DFT results

Formula  Space group  System  measured  Method  Remark  Result
monoclinic NaNiSO4F  No. 15  -  -  r²SCAN+U and HSE06  -  ν of the strongest IR band 1096 1/cm; intensity of the strongest IR band 1000 km/mol; total IR intensity 3941 km/mol; highest polar LO phonon frequency 1198 1/cm
Li16Nb2ON8  R-3  -  -  r²SCAN  -  E above hull 0.0 meV/atom; energy of cohesion 3.96 eV per atom; density ρ 2.74 g/cm³
baddeleyite-type NbON  P21/c  -  -  r²SCAN  -  mean on-site force constant Φ_ii of Nb 409 N/m; mean on-site force constant Φ_ii of O 215 N/m; mean on-site force constant Φ_ii of N 285 N/m
orthorhombic ScLa3S6  No. 58  at 600 kelvin  -  r²SCAN  -  κ_ph 1.1 W/mK; lattice thermal conductivity κ_pure of isotopically pure material 1.1 W/mK; phonon thermal conductivity κ_ph in grains of size 100 nm 1.0 W/mK; lattice thermal diffusivity (D_lat) 0.67 mm²/s; C_V 1.71 MJ/(m³ K); heat-capacity-weighted mean anharmonic linewidth relative to frequency (%) 4.6
CoTaTe2  P3m1  at 300 K  -  r²SCAN+rVV10  -  a-axis phonon thermal conductivity κ_ph 20 W/mK; b-direction phonon thermal conductivity k_ph 20 W/mK; lattice thermal conductivity κ_l in the c direction 2.5 W/mK
monoclinic N2H7VO5P  No. 4  -  -  r²SCAN+U+rVV10  -  NN N–H separation 1.02 angstrom; NN P–O separation 1.52 angstrom; NN V–O separation 1.60 angstrom
SrMgBiF  P4/nmm  -  -  HSE06+SOC  -  intrinsic carrier density at 600 K 1.4e+16 per cm³; intrinsic carrier density at 900 K 3.7e+17 per cm³
trigonal NiKIO6  No. 149  -  -  r²SCAN  without LO-TO splitting  maximum zone-center phonon frequency (no LO-TO splitting) 709 1/cm
tetragonal In2Te2S  No. 109  holes in the valence band  -  r²SCAN+SOC  -  Seebeck coefficient S at T = 300 K and doping concentration 1e+18 cm⁻³ 475 μV K⁻¹; Seebeck coefficient S at T = 300 K and doping concentration 1e+19 cm⁻³ 290 μV K⁻¹; Seebeck coefficient S at T = 300 K and doping concentration 1e+20 cm⁻³ 158 μV K⁻¹; Seebeck coefficient S at T = 300 K and doping concentration 1e+21 cm⁻³ 64 μV K⁻¹
monoclinic Al2Mg2SrN4  No. 8  -  -  r²SCAN  signs depend on the cell's orientation  piezoelectric tensor component e31 -0.54 C/m2; piezoelectric tensor component e32 -0.04 C/m2; piezoelectric tensor component e33 0.54 C/m2; piezoelectric tensor component e35 -0.17 C/m2
tetragonal Cd3Hg2SeS4  No. 119  -  -  r²SCAN+rVV10  -  slope of ω(P) for the highest-energy phonon 5.8 cm-1/GPa; −d ln ω_max/d ln V 1.23; γ_min for phonon modes with ω ≥ 50 cm-1 -2.5; incompressibility 61 GPa
sulvanite-type TaCu3Te4  -  -  -  r²SCAN and r²SCAN+rVV10  signs depend on the cell's orientation  electronic contribution to the Pockels coefficient r41 1.39 pm/V
trigonal IrPtCaO6  No. 163  at 300 kelvin  -  r²SCAN  -  v_median of heat carriers along the axis of largest κ 2.1 km s⁻¹; median τ of heat-carrying phonons along the κ_max direction 15 ps
cubic AgCa3O4  No. 221  -  -  r²SCAN  has imaginary modes  min. phonon freq. (imag. as negative) -282 1/cm
orthorhombic Al2Ca3Si2  No. 71  -  -  r²SCAN+SOC  The undoped crystal's own electrons and holes change the coefficient by 10 μV/K or more up to 10²¹ per cm³ at 300 K, up to 10²¹ at 600 K and up to 10²¹ at 900 K, and the second set's often at heavier doping and lower temperature too. Those values, of which some even have their sign reversed, hang on the overlap, and on giving electrons and holes the same relaxation time. r2SCAN can close a real gap. HSE06 gives these bands no gap  undoped Seebeck coefficient α at 300 K (scattering rate ∝ DOS) -7 μV K⁻¹; undoped Seebeck coefficient α at 600 K (scattering rate ∝ DOS) -11 μV K⁻¹; undoped Seebeck coefficient α at 900 K (scattering rate ∝ DOS) -9 μV K⁻¹
orthorhombic MgCu2SiSe2S2  No. 42  holes in the valence band  -  r²SCAN+SOC  -  Seebeck coefficient S at T = 600 K and doping concentration 1e+18 cm⁻³ 731 μV K⁻¹; Seebeck coefficient S at T = 600 K and doping concentration 1e+19 cm⁻³ 533 μV K⁻¹; Seebeck coefficient S at T = 600 K and doping concentration 1e+20 cm⁻³ 341 μV K⁻¹; Seebeck coefficient S at T = 600 K and doping concentration 1e+21 cm⁻³ 176 μV K⁻¹
tetragonal Cu2YLaO2Se2  No. 99  -  -  r²SCAN  -  rms displacement of O along c at 298 K 0.096 angstrom; √⟨u_⊥c²⟩ of O at 298 K 0.077 angstrom; rms displacement of Se along c at 298 K 0.099 angstrom; √⟨u_⊥c²⟩ of Se at 298 K 0.102 angstrom
Ba5Sn3  I4/mcm  -  -  r²SCAN+SOC  The undoped crystal's own electrons and holes change the coefficient by 10 μV/K or more up to 10²⁰ per cm³ at 300 K, up to 10²⁰ at 600 K and up to 10²¹ at 900 K, and the second set's often at heavier doping and lower temperature too. Those values hang on the overlap, and on giving electrons and holes the same relaxation time. r2SCAN can close a real gap. HSE06 gives these bands no gap  thermoelectric power of the undoped crystal at 300 K 34 μV K⁻¹; thermoelectric power of the undoped crystal at 600 K 36 μV K⁻¹; thermoelectric power of the undoped crystal at 900 K 29 μV K⁻¹
VP2S6  P1  at 300 K  -  r²SCAN+rVV10  -  size of cubic forces relative to harmonic forces in per cent for classical thermal motion 17; percentage share of four-phonon interactions in the scattering of heat-conducting phonons 5; off-diagonal contribution to lattice thermal conductivity in percent 1
orthorhombic Mn3Sr4O10  No. 64  -  -  r²SCAN+U  -  square root of the per-axis mean-square displacement (MSD) of Sr at 0 K 0.041 angstrom; square root of the per-axis mean-square displacement (MSD) of Mn at 0 K 0.035 angstrom; square root of the per-axis mean-square displacement (MSD) of O at 0 K 0.059 angstrom
rhombohedral RbTi2P3O12  No. 167  at 300 kelvin  -  r²SCAN  -  κ_ph 2.2 W/mK; lattice thermal conductivity κ_pure of isotopically pure material 2.2 W/mK; phonon thermal conductivity κ_ph in grains of size 100 nm 2.0 W/mK; lattice thermal diffusivity (D_lat) 1.0 mm²/s; C_V 2.08 MJ/(m³ K); heat-capacity-weighted mean anharmonic linewidth relative to frequency (%) 3.2
orthorhombic VCsO3  No. 57  -  volume = 19.11 Å³/atom (diffraction)  r²SCAN  -  cell volume per atom 19.4 Å³/atom
W3MoSe8  P-6m2  W 4f core level, reference: tungsten, in space group 229  -  r²SCAN  -  electron binding energy with the valence band edge E_v taken as zero 31.84 eV; XPS binding energy shift 0.44 eV; initial-state contribution to the core-level shift 0.33 eV; screening contribution to the core-level shift 0.11 eV
LiSrN  P42/mmc  -  -  r²SCAN  -  effective longitudinal optical phonon frequency 54 meV